First-principles data

When a sheet of CdCl2-type CoCl2 (space group R-3m) (3 layers) is calculated with mTASK, the computed energy gap is 2.5 eV. Experimentally, CoCl2 (R-3m) has a band gap of 3.9 eV (film, 1 layer, scanning tunnelling spectroscopy at low temperature).
When the (10-10) surface of rhombohedral La4AgZn2Al (space group R-3m) (7.6 Å thick film) is calculated with mBEEF, the computed energy gap is 0.0 eV.
When orthorhombic LaGaO3 (space group Pnma) is calculated with B3PW91, the computed energy gap is 5.7 eV. In experiments on it, the band gap is 4.4 eV.
When the (101) surface of tetragonal Ni5CuAl4 (space group P4/mmm) (11.3 Å thick film) is calculated with DFT-PBEsol, the computed energy gap is 0.0 eV.
We ran HSE06@PBE on the (11-20) surface of rhombohedral CdHgS2 (space group R3m) (6.2 Å thick film) and found that its computed energy gap is 2.1 eV.
We ran DFT-HSE06 on alpha-bismuth(III) oxide and found that its computed energy gap is 3.2 eV. As measured, it has a band gap of 2.85 eV (α, monoclinic).
When rhombohedral MgHg4Te5 (space group R3m) is calculated with DFT-PBEsol, the computed energy gap is 0.0 eV.
We ran DFT-PBEsol on RbKSe5 (space group Cm) and found that its computed energy gap is 0.6 eV.
We ran DFT-r2SCAN on orthorhombic TlCrO2Cl2 (space group Pmm2) and found that its computed energy gap is 1.2 eV.
We ran DFT-HSE06 on the (100) surface of monoclinic Ag5Cu3 (space group C2/m) (13.5 Å thick film) and found that its computed energy gap is 0.0 eV.
We ran HSE06+D3 on an ultrathin sheet of monoclinic CuB2C8N8 (copper(II) tetracyanoborate) (space group C2/m) (thickness of 2 layers) and found that its computed energy gap is 4.5 eV.
When the (10-10) surface of hexagonal NaGeSb (space group P63mc) (10.4 Å thick film) is calculated with DFT-r2SCAN, the computed energy gap is 0.0 eV.
When hexagonal NbAu2 (space group P6/mmm) is calculated with r2SCAN+SOC, the computed energy gap is 0.0 eV.
When the (110) surface of AuCu2Zn (space group Pmmm) (8.7 Å film) is calculated with DFT-r2SCAN, the computed energy gap is 0.0 eV.
When the (001) surface of Ba2LaO3 (space group Immm) (11.5 Å film) is calculated with BEEF-vdW, the computed energy gap is 0.0 eV.
We ran DFT-HSE06 on the (100) surface of tetragonal In2GaP2Sb (space group I-4m2) (6.3 Å thick film) and found that its computed energy gap is 0.4 eV.
When tetragonal CuHg2GaS4 (space group I-42m) is calculated with r2SCANh, the computed energy gap is 0.9 eV.
We ran DFT-HSE06 on monoclinic Sc3Co2RhPt6 (space group C2/m) and found that its computed energy gap is 0.0 eV.
We ran HSE06+D3 on trigonal H2Cd2O3 (space group P-3m1) and found that its computed energy gap is 2.2 eV.
When β-Y2Si2O7 (space group C2/m) is calculated with r2SCANh, the computed energy gap is 6.3 eV.
When BaAgCuSe2 (space group Cmme) is calculated with BEEF-vdW, the computed energy gap is 1.2 eV.
We ran DFT-PBEsol on the (001) surface of HfTa5Mo6 (space group Immm) (20.4 Å film) and found that its computed energy gap is 0.0 eV.
When the (110) surface of cubic MgAgSn (space group F-43m) (13.7 Å thick film) is calculated with DFT-HSE06, the computed energy gap is 0.0 eV.
We ran DFT-HSE06 on rhombohedral RbNaHg2Br6 (space group R-3) and found that its computed energy gap is 3.3 eV.